Calculated properties

Task: estimate the GGA-PBE result for BaCaHf$_{2}$O$_{6}$ in Pmm2, orthorhombic.
Answer: conduction-band effective mass 0.66 m₀

Q: What does LAK give for HfTaCSi in R3m, rhombohedral (at a pressure of 10 GPa)?
A: The theoretical VBM–CBM gap is 0.00 eV.

Task: estimate the LDA (VWN) result for AlBN$_{2}$ in P$\bar{4}$m2, tetragonal ((001) plane strained biaxially by -1.2%).
Answer: conduction-band effective mass 0.42 m₀

Task: estimate the revPBE result for C15 ZrFe2 in Fd-3m.
Answer: density of states N(E) averaged over approximately E$_{F}$ ± 0.2 eV 0.709 states/eV per atom, spin polarisation of the electronic states near the Fermi level -9.30 % and largest on-site spin moment 1.996 Bohr magnetons
In the lab, it shows an ordered moment of 2.11 μB (for Fe, leaving out a diffuse negative magnetisation, at 4.2 K, by polarised neutron diffraction, on a single crystal).

Task: estimate the GGA-PBEsol result for TiNbAlC in P-6m2 (-1% biaxial strain in the (0001) plane).
Answer: density of states N(E) averaged over approximately E$_{F}$ ± 0.2 eV 0.338 states/eV per atom, elastic strain energy 3.177 meV atom⁻¹ and average of the two in-plane principal stresses (tension taken as positive) -3.799 GPa

Q: What does r2SCAN meta-GGA give for Cd$_{2}$TiSiO$_{6}$ in Fm$\bar{3}$m, cubic?
A: The reciprocal of the direction-averaged inverse hole effective mass is 1.380 m₀.

Q: What does GGA-PBEsol give for AgHgSbS3 in Cc?
A: The theoretical min. direct gap is 1.125 eV.

Q: What does r2SCAN meta-GGA give for Pb$_{2}$SnSe$_{3}$ in P$\bar{3}$m1, trigonal?
A: The bulk modulus is 52 GPa.